Q: What does r2SCAN give for Ti3AlC2 (P63/mmc)?
A: The density is 4.244 g/cm^3, the average nearest-neighbor distance is 2.232 Å, the unit cell dimension a is 3.072 Å, the lattice parameter c is 18.63 Å and the mean first-shell distance at the Ti site is 2.136 Å.
In the lab, it shows a density of 4.2 g/cm³ (312 MAX phase) and a = 3.06, c = 18.66 Å (powder, X-ray diffraction).

Q: What does WC give for fluorite-type NiSi2?
A: The cell volume per atom is 13.1 Å³ per atom.
As measured, it has a volume of 13.17 Å³/atom (diffraction).

Q: What does PBEsol give for Ru3SnC (Pm-3m, No. 221)?
A: The density is 10.88 g/cm^3, the average nearest-neighbor distance is 2.191 Å, the unit cell dimension a is 4.046 Å and the mean Ru-site bond distance (CN = 2) is 2.023 Å.

Q: What does PBEsol give for InAl2P3 (P3m1, No. 156) (-1.2% biaxial strain in the (0001) plane) (remark: without LO-TO splitting)?
A: The top zone-centre optical mode is 442 cm^-1.

Task: estimate the r2SCAN result for a two-dimensional structure of TaSSe (+2% biaxial strain in its plane).
Answer: average DOS within approximately ±0.2 eV of the Fermi level 0.814 states/eV per atom, strain energy 12.53 meV per atom and mean normal membrane stress (tension positive) 2.867 N/m

Task: estimate the PBE result for wurtzite MgTe (P6_3mc, No. 186) (+2% biaxial strain in the (0001) plane).
Answer: strain energy 4.934 meV per atom and average in-plane stress (tensile positive) 1.144 GPa

Q: What does PBE give for LaNiGa2 (Cmmm, No. 65) (+3.6% uniaxial strain along [010])?
A: The cell volume per atom is 20.4 Å³ per atom.

Q: What does r2SCAN give for ScAuSi (P-6m2, No. 187)?
A: The cell volume per atom is 17.7 Å³ per atom.
As measured, it has a volume of 17.42 Å³/atom (diffraction).

Q: What does PBE give for Sr3Ti2SnO9 (P4/mmm) (-1.6% uniaxial strain along [001])?
A: The calculated minimum direct energy gap is 2.294 eV.

Q: What does PET-OMat-S+D3(BJ) (machine-learned potential) give for ordered Ge0.5Si2.5N4 (I-4, No. 82)?
A: The cell volume per atom is 9.9 Å³ per atom.

Task: estimate the r2SCAN result for Rh3PtNi2Al6 (P4mm, No. 99) (-0.75% biaxial strain in the (001) plane).
Answer: unit cell dimension a 2.931 Å, lattice parameter c 18.03 Å, density 8.395 g/cm^3, average nearest-neighbor distance 2.539 Å, shortest center-to-vertex distance in the Pt coordination polyhedron 2.650 Å and longest center-to-vertex distance in the Pt coordination polyhedron 3.178 Å

Q: What does PBE0 give for YHF2 (P4/mmm, No. 123)?
A: The calculated minimum direct energy gap is 6.417 eV.

Task: estimate the PBE+D3(BJ) result for MoReS4 (P-6m2) (at 2 GPa).
Answer: unit cell dimension a 3.112 Å, lattice parameter c 11.72 Å, density 6.930 g/cm^3, average nearest-neighbor distance 2.393 Å, shortest center-to-vertex distance in the S coordination polyhedron 2.391 Å and longest center-to-vertex distance in the S coordination polyhedron 2.394 Å

Q: What does PBE give for Ti4Pt3NiSi8 (Pm, No. 6) (+1% uniaxial strain along [001])?
A: The cell volume per atom is 15.4 Å³ per atom.

Task: estimate the PET-OMat-S (machine-learned potential) result for alpha-Si3N4 (+1% biaxial strain in the (0001) plane, other dimensions held).
Answer: strain energy 3.294 meV per atom and average in-plane stress (tensile positive) 5.003 GPa

Task: estimate the r2SCAN+D3(BJ)-ATM result for Al5InN6 (P31m, No. 157).
Answer: softest optical mode frequency at q = 0 (negative if unstable) 177.4 cm^-1

Task: estimate the LDA result for TiO2 (P3_221, No. 154) (+1.5% biaxial strain in the (0001) plane).
Answer: cell volume per atom 15.6 Å³ per atom
As measured, unstrained TiO2 (P42/mnm) has a volume of 10.41 Å³/atom (diffraction).

Q: What does PBEsol give for MnTaNbO6 (P4_2nm, No. 102)?
A: The largest atomic spin magnetic moment is 4.284 Bohr magnetons.

Q: What does HSEsol give for CdCr2S4 thiospinel?
A: The largest atomic spin magnetic moment is 3.139 Bohr magnetons.
As measured, CdCr2S4 (Fd-3m) has an ordered moment of 3 μB (normal cubic spinel, single crystal, for Cr, 2 K, SQUID magnetometry).

Task: estimate the r2SCAN+D3(BJ) result for Al6P5As (P-4m2, No. 115) (at 4 GPa).
Answer: calculated minimum direct energy gap 1.758 eV

Q: What does PW91 give for hexagonal Na3P (on the lattice of Na3As) (remark: without LO-TO splitting)?
A: The top zone-centre optical mode is 205 cm^-1.

Q: What does LDA give for Hg3Al2S6 (R3, No. 146)?
A: The calculated band gap E_g is 1.01 eV.

Task: estimate the PBEsol result for Cr3Re7 (P3m1, No. 156).
Answer: average DOS within approximately ±0.2 eV of the Fermi level 1.140 states/eV per atom

Q: What does r2SCAN give for Mg3CdZn2S6 (Pm, No. 6)?
A: The m_h* (harmonic average over directions) is 0.634 m₀.